scheelite samarium vanadate | PET-OMat-S (machine-learned potential) | atomic volume: 12.8 Å3/atom [lab value: SmVO4 (I41/amd): volume 13.89 Å³/atom (diffraction)]
monoclinic RhPt8Pd2 [C2/m], (001) face, thickness t = 11.9 Å | DFT (PBEsol) | density of states N(E) averaged over approximately EF ± 0.2 eV: 1.828 states/eV per atom
monoclinic BaWN3 [C2/m], (010) face, thickness t = 7.7 Å | HSE06 hybrid DFT | theoretical band-gap energy: 1.73 eV
hexagonal Ca3Ag3As2Sb [P-62m] | r²SCAN+rVV10 | ΔEf: -0.88 eV per atom
rhombohedral Cs3PS3 [R3m], P_S⁰ center, 28-atom simulation cell, with respect to the elemental phases | MACE-MPA-0 (machine-learned potential) | formation energy: 1.77 eV
tetragonal Ag5InF8 [I-4], Va_Ag⁰ center (11-fold site), 28-atom simulation cell, with respect to the elemental phases | r²SCAN+D3(BJ)-ATM (remark: doubtful: it includes the strain energy of another functional's geometry) | formation energy: 0.97 eV
monoclinic Fe4Pt2Pd3 [C2/m] | r²SCAN+rVV10 (remark: doubtful: it includes the strain energy of another functional's geometry) | ΔEf: -0.21 eV per atom
BaZnGa [P63/mmc], neutral Zn vacancy, 24-atom cell, from the pure elements | HSE06 hybrid DFT (remark: doubtful: it includes the strain energy of another functional's geometry) | formation energy: 0.91 eV